When Na2CdGe2Se6 in Cc is calculated with rVV10, the theoretical band gap is 1.07 eV.
We ran revTPSS on Heusler Co2VGa and found that its spin moment per Co atom is 0.95 μ_B and its spin moment per V atom is 0.18 μ_B.
We ran r2SCAN+rVV10 on layered LiVO2 and found that its atomisation energy per atom is 5.66 eV per atom.
We ran PBE+D3 on Cr in Im-3m and found that its spin moment per Cr atom is 0.79 μ_B. As measured, it has an ordered moment of 0.59 μB (bcc, for Cr, antiferromagnetic state).
When Bi1 Cl1 Te1 in P63mc is calculated with MS2, the lattice parameter a is 4.239 angstrom and the unit cell dimension c is 13.251 angstrom. In experiments on it, a = 4.241 Å.
We ran rev-vdW-DF2 on Bi2 Ca1 in Cmcm and found that its heat of formation is -0.59 eV per atom.
We ran SCAN on CeMoO4Cl in Pc and found that its volume per atom is 15.6 Å^3/atom. Measurements on it find a volume of 15.71 Å³/atom (297 K, diffraction).
We ran PET-OMAD, harmonic, on a structure that the potential relaxed and DFT didn't on rock-salt RbCl in Fm-3m (remark: without LO-TO splitting) and found that its highest Γ-point phonon frequency is 111 cm⁻¹. In the lab, RbCl (Fm-3m) shows a highest zone-centre phonon of 118 cm⁻¹ (film, far-infrared transmission).